Computed values

At the PET-OMat-S (machine-learned potential) level, CuAu-type In0.5Ga0.5As shows a speed of sound (shear waves, polycrystal) of 2.358 km/s and a Debye temperature from elastic constants of 261.2 K.
According to LDA (VWN), Fe2CoPdNi4 (C2/m) (+1.5% uniaxial strain along [010]) has a mean density of states in a window of roughly ±0.2 eV centred on EF of 0.821 states/eV per atom, a spin polarization ratio near the Fermi energy of -60.60 % and a largest local magnetic moment (spin contribution) of 2.865 μ_B.
According to PBEsol, TiSn3S6Se2 (Cm) has an atomic volume of 23 Å³/atom.
According to PBEsol, ScGaSi2O7 (C2) (on the lattice of ScInSi2O7) (remark: doubtful) has a direction-averaged hole mass mh (harmonic mean) of 2.177 m_e.
At the LDA level, phosphorus trioxide (P2O3) (Fd-3m) shows an atomic volume of 15 Å³/atom. As measured, P2O3 (P21/m) has a volume of 16.60 Å³/atom (diffraction).
According to PBEsol, CsAgMgSe2 (P-4m2) has a formation energy of -0.4 eV atom⁻¹.
At the PBEsol level, InScGaAlS6 (R3) shows a mass per unit volume of 3.848 g cm⁻³, an average nearest-neighbour interatomic distance of 2.422 angstrom, a lattice parameter a of 6.266 angstrom, a length of lattice vector c of 17.09 angstrom and a mean first-shell distance at the S site of 2.486 angstrom.
At the r²SCAN level, a freestanding sheet of molybdenum diselenide (MoSe2) shows an E_vac − E_VBM of 5.6 eV.